Calculated properties

[optB88-vdW] ZrNbN2 (P4/mmm), under +3.38% shear between [110] and [001]: calculated band gap = 0.00 eV
[HSE06] TaW2Mo2C5 (P3m1): calculated band gap = 0.00 eV
[HSEsol+SOC] SnMg3O4 (P-4m2): calculated band gap = 0.38 eV
[HSE06] SrLa2Au (P4mm): calculated band gap = 0.00 eV
[HSE06+D3] 3R-gallium selenide, ε_[1-100] = -1%, uniaxial: calculated band gap = 2.00 eV [measured: unstrained GaSe (R3m): band gap = 2.1 eV (Photoluminescence)]
[HSE06] NaCl-type thallium bromide: calculated band gap = 3.01 eV [measured: TlBr (cubic, Pm-3m): band gap = 2.68 eV (298 K)]
[GW (G₀W₀@r²SCAN)] CdMg2S2Se (R3m), at 4 GPa: calculated band gap = 3.16 eV
[SG4] InGa2P2Sb (Cm), lattice fixed to that of InGa2As2Sb: calculated band gap = 0.00 eV